Lattice constant a: calculated and measured

Mg3FeAl9Si5 (P-62m): calculated: PBE 6.632 Å; r2SCAN 6.589 Å | measured: 6.64 Å (diffraction)
α-CuN3: calculated: LAK 8.675 Å | measured: 8.65 Å (tetragonal, 298 K)
Na3AuO2 (P42/mnm): calculated: HSE06 9.707 Å | measured: 9.705 Å (diffraction)
2H-ScCuO2 (P63/mmc): calculated: LDA 3.165 Å; HSE06 3.229 Å; r2SCAN 3.225 Å; PBE 3.249 Å; PBEsol 3.203 Å | measured: 3.217 Å (200 K, diffraction); 3.218 Å (250 K, diffraction)